Calculated properties

In experiments on undoped ZrO2 (P21/c), the band gap is 5.5 eV. With GGA-PBEsol, we obtain for the Ti(Zr) defect in m-ZrO2 (1 in 8) a theoretical widest band gap in the vicinity of the Fermi level of 3.082 eV and a theoretical gap between the highest occupied and lowest unoccupied levels of 3.082 eV.
In the lab, LiCl (Fm-3m) shows a formation enthalpy of -97.7 kcal/mol (single crystal, 298 K). Calculations on rocksalt LiCl [Fm-3m] with revTPSS (remark: doubtful: it includes the strain energy of another functional's geometry) yield an E_form of -1.9 eV/atom.
With r²SCAN, we obtain for the C(N) defect in Hf3ZnN [Cmcm] (1 in 6) (remark: doubtful) an energy of substitution of 1.7 eV.
Calculations on NaSnN [P6_3mc] with r²SCAN yield a theoretical E_g of 1.5 eV.
Calculations on Ti2NbVO8 [P1] with r²SCAN (remark: doubtful: it includes the strain energy of another functional's geometry) yield an E_form of -3.0 eV/atom.
Calculations on SrCuO2(001) [Cmcm] (8.0 Å film) with LDA+U (remark: doubtful: it includes the strain energy of another functional's geometry) yield a surface formation energy of 1.0 J/m².
With GGA-PBEsol, we obtain for the neutral Al(Ga) defect in InGaAlAs3 [Imm2] (30-atom cell) a mean outward relaxation of the nearest neighbours around the defect of 0.001 Å and a largest atomic shift in the host crystal of 0.005 Å.
With GGA-PBE, we obtain for rocksalt LaAs [Fm-3m] (remark: doubtful) a near-Fermi-level density of states (DOS, window half-width ≈ 0.2 eV) of 0.088 states/eV per atom.
In the lab, GeO2 (P3221) shows a band gap of 6.6 eV (hexagonal, quartz type). With GLLB-SC, we obtain for alpha-quartz GeO2 a theoretical min. direct gap of 6.334 eV.
Calculations on a (110) thin film of WGeSi (about 9 Å thick, with Sn for the outermost Ge) with GGA-PBE yield a near-Fermi-level density of states (DOS, window half-width ≈ 0.2 eV) of 0.709 states/eV per atom.
Calculations on Y2PtPdBi2(11-20) [R3m] (9.4 Å film) with GGA-PBEsol yield an IP of 3.6 eV.
With PBE+rVV10L, we obtain for the S(N) defect (next to 1 Ge and 2 Si) in GeSiN2O [P2_1] (25% S) a cell spin magnetic moment of 0.989 Bohr magnetons and a largest local magnetic moment (spin contribution) of 0.277 Bohr magnetons.
With GGA-PBEsol, we obtain for B2 CoFe(110) (7.9 Å film) an average nearest-neighbor distance of 2.390 Å, a distance between the top and bottom atomic planes of the slab of 6.022 Å and a smallest interatomic separation of 2.345 Å.
Calculations on the Cl(O) defect (next to 2 Ge and 1 Si) in ordered Sn0.25Ge0.5Si0.25O2 [C2/m] (12.5% Cl) with mBJ yield a cell spin magnetic moment of 0.917 Bohr magnetons and a largest local magnetic moment (spin contribution) of 0.432 Bohr magnetons.
With LAK, we obtain for the Pt(Cu) defect in Au3Cu [Pm-3m] (1 in 8) a near-Fermi-level density of states (DOS, window half-width ≈ 0.4 eV) of 0.284 states/eV per atom.
With HSE06@PBE, we obtain for the neutral V(Te) defect (next to 3 Bi and 3 Ge) in a sheet of GeBiSbTe4 (28-atom cell) a theoretical widest band gap in the vicinity of the Fermi level of 0.511 eV and a theoretical gap between the highest occupied and lowest unoccupied levels of 0.177 eV.